1. monoclinic Ta₅Al [C2/m, #12], at 3 GPa: r²SCAN+SOC average DOS within approximately ±0.2 eV of the Fermi level 0.766 states/eV per atom
2. triclinic CuS₂O₇ [P1̄, #2]: PBEsol+SOC total magnetic moment per atom 0.10 μB per atom
3. Y3Ag4Al2 [C2/m]: optPBE-vdW average DOS within approximately ±0.2 eV of the Fermi level 0.705 states/eV per atom
4. monoclinic C₃H₆N₈O [P2₁/c, #14], at 2 GPa: rVV10 volume 8.7 Å³ per atom; vs measured: C3H6N8O (P21/c) at ambient pressure: volume = 9.62 Å³/atom (116 K, diffraction)
5. S [P21/c], +1% biaxial strain in the (010) plane: r²SCAN+D3(BJ) calculated Eg^dir 2.615 eV
6. cubic HfPdNiGa [F4̄3m, #216]: r²SCAN incompressibility 172 GPa
7. MoPt5 [P-62m]: MACE-MPA-0 (machine-learned potential) lowest zone-centre optic mode frequency (negative when imaginary) 72.45 cm⁻¹
8. B7As3Sb4 [R3]: PET-MAD-S 1.6 (machine-learned potential) (remark: without LO-TO splitting) top zone-centre optical mode 660 cm⁻¹